Crystal	Symmetry	Case	Functional	Average volume per atom [A^3/atom]	expt.
CaAg2Se4	I4_1/a, No. 88	-	r²SCAN+SOC	25	-
STO	Imma, No. 74	-	DFT (PBEsol)	12	SrTiO3 (Pm-3m): volume = 11.85 Å³/atom (diffraction)
YZn2Al2	I4/mmm	-	r²SCAN+rVV10	18	-
ordered Sc0.5In0.5N	P3m1, No. 156	-	PET-OMat-S (machine-learned potential)	15	-
indium monoxide	I4/mmm, No. 139	-	PET-OMat-S+D3(BJ) (machine-learned potential)	19	-
Na2LaInTe4	P2/m, No. 10	-	DFT (r2SCAN)	33	-
ordered ZnS0.6Se0.4	Cm, No. 8	-	hybrid DFT (HSE06)	21	-
Ti2V2W3	R-3m, No. 166	-	DFT-LDA	15	-
PbInFeF6	P3m1, No. 156	-	r²SCAN-L	15	-
SBr	Aea2, No. 41	at 2 GPa	r²SCAN+rVV10	25	SBr (Aea2) at ambient pressure: volume = 30.02 Å³/atom (diffraction)
BaRu2AsP	I4mm, No. 107	-	hybrid DFT (HSE06)	20	-
ε-titanium monoxide	-	-1.6% biaxial strain in the (10-10) plane	DFT (PBEsol)	10	unstrained TiO (Fm-3m): volume = 9.11 Å³/atom (diffraction)